ε-Ti2N (space group P4_2/mnm); DFT-HSE06; cell volume per atom: 12.1 A^3/atom [experimental value: volume 12.37 Å³/atom (diffraction)]
beta-O (space group R-3m); HSE06+D3; cell volume per atom: 19.0 A^3/atom
PdMnO2 (space group R-3m); DFT-PBEsol (remark: doubtful); cell volume per atom: 10.4 A^3/atom
tetragonal BaWO4, (100) in-plane biaxial strain of +1%; DFT-r2SCAN; cell volume per atom: 17.0 A^3/atom
Al7 Ni1 Rh2 Ru4 (space group C2/m); PET-OMat-S (machine-learned potential); cell volume per atom: 13.3 A^3/atom
Al3 Co6 Mo1 Ta2 (space group P4/mmm); MACE-MPA-0 (machine-learned potential); cell volume per atom: 12.8 A^3/atom
Cu1 Mn2 O4 (space group Fd-3m), ferromagnetic alignment; DFT (LDA); cell volume per atom: 9.3 A^3/atom [experimental value: Cu1 Mn2 O4 (Fd-3m): volume 10.25 Å³/atom (diffraction)]
TaW2S6 (space group Cm), +1.6% uniaxial strain along [010]; rev-vdW-DF2; cell volume per atom: 18.4 A^3/atom
Cu2 Ni7 (space group P-31m), P = 8 GPa; PET-OMat-S (machine-learned potential); cell volume per atom: 10.5 A^3/atom
Al2 Au5 Ca2 (space group P4/mmm), (100) in-plane biaxial strain of -1%; SevenNet-l3i5 (machine-learned potential); cell volume per atom: 21.1 A^3/atom
Al2 B5 N8 Sc1 (space group P3m1); vdW-DF2; cell volume per atom: 12.1 A^3/atom
VPtS4 (space group Cm), spins parallel; rev-vdW-DF2; cell volume per atom: 18.6 A^3/atom